Computed values

CuAsF4 (Cmmm), at 6 GPa
functional: CHGNet 0.3.0 (machine-learned potential)
remark: doubtful: it relaxed to a cell whose proportions differ from the given one's by over 8%
mean atomic volume: 12.8 Å3/atom

ordered PdTe0.5Se0.5 (#187), P = 1 GPa
functional: DFT (PBEsol)
mean atomic volume: 23.0 Å3/atom

AlBN2 (P3m1)
functional: DFT (PBE)
mean atomic volume: 8.4 Å3/atom

AlLuO3 (#160)
functional: PET-OMat-S (machine-learned potential)
mean atomic volume: 11.4 Å3/atom

Al2BN3 (#186), P = 4 GPa
functional: r2SCAN meta-GGA
mean atomic volume: 8.8 Å3/atom

WSiC2 (R3m)
functional: MACE-MPA-0 (machine-learned potential)
mean atomic volume: 11.5 Å3/atom

BiSc2O4Br (#123)
functional: rev-vdW-DF2
mean atomic volume: 18.3 Å3/atom

NiPtFeMn (#47), -3% uniaxial deformation along [001]
functional: MACE-MPA-0 (machine-learned potential)
mean atomic volume: 13.1 Å3/atom

AgCsO (#139)
functional: PET-OMAD-S+D3(BJ) (machine-learned potential)
mean atomic volume: 24.5 Å3/atom
lab value: volume = 26.96 Å³/atom (diffraction)

NiPt2Pd3Si3 (#6)
functional: vdW-DF-C09
mean atomic volume: 13.7 Å3/atom

B2NP (#164)
functional: rVV10
mean atomic volume: 10.9 Å3/atom

ordered LiTa0.5Nb0.5O3 (#148), -1.5% uniaxial deformation along [11-20]
functional: PET-MAD-S 1.6 (machine-learned potential)
mean atomic volume: 10.5 Å3/atom